Simulation summary

[PBEsol] anatase-type ZrO2 in I41/amd: volume = 14.2 Å³/atom; vs observed: ZrO2 (P21/c): volume = 11.88 Å³/atom (diffraction)
[r²SCAN] Li2Ni3As in R-3m, rhombohedral: volume = 12.6 Å³/atom
[PBEsol] Mg2ScNi9 in R-3m, rhombohedral: volume = 12.5 Å³/atom
[MACE-MPA-0 (machine-learned potential)] V3IrN in Pm-3m, cubic: volume = 12.1 Å³/atom
[r2SCAN+rVV10] Tl2HfBr5I in I4mm, tetragonal: volume = 33.2 Å³/atom
[r²SCAN] Ba2SiTeSe3 in P21/m, monoclinic: volume = 32.4 Å³/atom
[LDA] hcp Ar in P63/mmc: volume = 30.0 Å³/atom
[PBEsol] Hg5ZnS4TeSe in Pm, monoclinic, at 0.5 GPa: volume = 26.1 Å³/atom
[SOGGA11] chalcopyrite CuBSe2 in I-42d, -1.5% biaxial strain in the (001) plane: volume = 16.6 Å³/atom
[MACE-MPA-0+D3(BJ) (machine-learned potential)] LuAlH6 in R-3m, rhombohedral, at 2 GPa: volume = 7.5 Å³/atom
[vdW-DF] imiterite (Ag2HgS2) in P21/c: volume = 22.9 Å³/atom; vs observed: volume = 20.34 Å³/atom (diffraction)
[MACE-MPA-0 (machine-learned potential)] ZnCuSn2O6 in R3, rhombohedral: volume = 11.8 Å³/atom
[PBEsol] SrRh4P3 in P4/mmm: volume = 16.2 Å³/atom
[PBEsol] CuAlOTe in P4/nmm, tetragonal: volume = 15.2 Å³/atom
[PET-OMat-S (machine-learned potential)] Pd3Au2Al in Cmmm, orthorhombic, -3% biaxial strain in the (001) plane: volume = 15.7 Å³/atom
[LDA] Ba2BiPbS6 in P4/mmm: volume = 27.2 Å³/atom
[r2SCAN+rVV10] vanadium ditelluride in P63mc, hexagonal, +0.75% biaxial strain in the (0001) plane (remark: doubtful): volume = 26.5 Å³/atom; vs observed: unstrained VTe2 (C2/m): volume = 24.47 Å³/atom (diffraction)
[PBEsol] ordered Hf0.75Zr0.25O2 in P-4m2, tetragonal, -2% biaxial strain in the (001) plane: volume = 10.5 Å³/atom
[r²SCAN] LaAu4Cd3 in P4/mmm, tetragonal: volume = 23.4 Å³/atom
[SevenNet-0 (machine-learned potential)] silver sulfite in P21/c, monoclinic: volume = 15.6 Å³/atom; vs observed: volume = 14.69 Å³/atom (diffraction)
[PBEsol] MgMnW2O8 in P2, monoclinic, spins parallel: volume = 11.0 Å³/atom
[PBEsol+D3] CsMgZn3As3 in Pmm2: volume = 22.7 Å³/atom
[rVV10] CS2 in Cmce, at 2 GPa: volume = 21.4 Å³/atom
[r²SCAN] ordered K0.5Na0.5NbS3 in Cm, monoclinic: volume = 23.3 Å³/atom
[PBEsol] tricobalt nitride in P6322, hexagonal: volume = 9.2 Å³/atom
[r²SCAN] CuSiBiS in R3m, rhombohedral: volume = 23.2 Å³/atom
[HSE06] Al2TeO6 in P-31m, trigonal, -1.5% biaxial strain in the (11-20) plane: volume = 9.0 Å³/atom
[CHGNet 0.3.0 (machine-learned potential)] VFe5S8 in Pm, -2.4% biaxial strain in the (001) plane: volume = 16.0 Å³/atom
[r²SCAN] Rb2LiAuH6 in I4/mmm, tetragonal, +0.5% uniaxial strain along [100]: volume = 16.0 Å³/atom
[PBEsol] V3NbFe2 in P4/mmm, tetragonal: volume = 12.7 Å³/atom
[PBEsol] wurtzite-stannite MgCu2SiSe4, +3% biaxial strain in the (010) plane: volume = 22.4 Å³/atom; vs observed: unstrained MgCu2SiSe4 (Pmn21): volume = 21.98 Å³/atom (293 K, diffraction)
[PBEsol] As2O2Te in I4/mmm: volume = 15.5 Å³/atom